Computed values

| Formula | Symmetry | Functional | Remark | Formation energy from the elements [eV per atom] | measured |
|---|---|---|---|---|---|
| ordered RbGaSe1.5S0.5 | P1 | PET-MAD-S 1.6 (machine-learned potential) | - | -1.16 | - |
| Zr2RhAu6 | C2/m | DFT (LDA) | doubtful: it includes the strain energy of another functional's geometry | -0.48 | - |
| In2Al3P3As2 | Imm2 | DFT (LDA) | doubtful: it includes the strain energy of another functional's geometry | -0.41 | - |
| MnNiZn3Cd3 | Amm2 | PET-OMat-S (machine-learned potential) | - | 0.07 | - |
| BaPt4Si4 | I4/m | OFR2 | doubtful: it includes the strain energy of another functional's geometry | -0.83 | - |
| hexagonal Pd2Ge | P-62m | DFT (LDA) | - | -0.55 | - |
| Sr2ZnNBi | P21/m | vdW-DF-cx | doubtful: it includes the strain energy of another functional's geometry | -0.88 | - |
| Sc3VRu4 | P4/mmm | DFT-PBEsol | - | -0.47 | - |
| FePd3 | R-3m | DFT-HSE06 | doubtful: it includes the strain energy of another functional's geometry | -0.23 | FePd3 (Pm-3m): formation enthalpy = -63.99 kJ/mol (high-temperature direct synthesis calorimetry) |
| ZrFeP | Pnma | DFT-r2SCAN | - | -0.96 | - |
| HfZr2PtAu2Al3 | Amm2 | LAK | doubtful: it includes the strain energy of another functional's geometry | -0.83 | - |
| ordered Hf1.5Ti0.5Pt9In | I4mm | OFR2 | doubtful: it includes the strain energy of another functional's geometry | -0.87 | - |